Simulation summary

With PBEsol, we obtain for thortveitite (scandium pyrosilicate) [#12] a volume of 11.5 Å³/atom. Measurements on Sc2Si2O7 (C2/m) find a volume of 11.47 Å³/atom (diffraction).
Calculations on a sheet of ordered Sn0.5Ge0.5Se [#26] (1 monolayer) with PBE0@PBE (remark: doubtful) yield an electron affinity of 3.17 eV.
With PBE, we obtain for the (11-20) surface of SrGeMoO6 [P312] (10.3 Å film) a surface energy of 0.59 J/m2.
With SevenNet-l3i5 (machine-learned potential), we obtain for the neutral point defect H_i in MoWTaP3 [#156] (24 atoms per supercell, pure elements as reference) a defect formation energy of 0.78 eV.
Calculations on ordered Ta1.5Nb1.5PN2 [#1] with LAK (remark: doubtful: it includes the strain energy of another functional's geometry) yield an energy of mixing from TaNbP2 and TaNbN2 in the C2 structure of 289.4 meV/atom.
Calculations on VZrSi [#129] with PBE yield a volume of 16.4 Å³/atom. Measurements on it find a volume of 16.41 Å³/atom (diffraction).
With PBEsol, we obtain for the (010) face of alumotantite (aluminum orthotantalate) (thickness t = 11.3 Å) a surface energy of 1.33 J/m2.
Calculations on Al substituting for Ge (site 1 of 7) in SnGe7C4 [Cm] (1 in 21) with r2SCAN+D3(BJ) (remark: doubtful: it includes the strain energy of another functional's geometry) yield a substitution energy of -1.23 eV.
Calculations on the ordered AlAs0.5Sb0.5 (11-20) surface [#156] (thickness t = 4.2 Å) with HSE06@PBE yield an electron affinity of 3.49 eV.
With optB88-vdW, we obtain for a sheet of 3R-MoSe2 [R3m] (5 layers) (remark: doubtful) an electron affinity of 4.22 eV.
Calculations on the ordered W0.5Mo0.5Si (10-10) surface [#164] (thickness t = 10.7 Å) with r2SCAN+rVV10 yield a work function of 4.70 eV.
With PBE, we obtain for B substituting for C (next to 3 Hf and 3 Ta) in HfTa2C3 [P-3m1] (1 in 12) (remark: doubtful: it includes the strain energy of another functional's geometry) a substitution energy of 0.41 eV.
Calculations on the point defect Sb_Si (10-fold site) in NiCoSi4 [#59] (1 of 16 replaced) with PBE yield a density of states within about 0.4 eV of the Fermi level of 0.183 states/eV per atom.
Calculations on Sc2PBr3 [#123] with PBE yield an energy of formation of -1.35 eV/atom.
Calculations on the point defect P_Sb in ordered Al0.75In0.25Sb [#215] (1 of 16 replaced) with revPBE (remark: doubtful: it includes the strain energy of another functional's geometry) yield a substitution energy of -0.35 eV.
Calculations on the point defect As_S (next to 1 Pt and 2 Sn) in a sheet of Pt2SnS6 (1 of 18 replaced) with r2SCAN yield a lattice constant a of 3.564 Å, a lattice constant b of 18.68 Å, a height between the outermost atoms of 3.112 Å, a mean distance from the doped site to its 3 nearest neighbours of 2.658 Å and a change in area per atom of 0.253 %.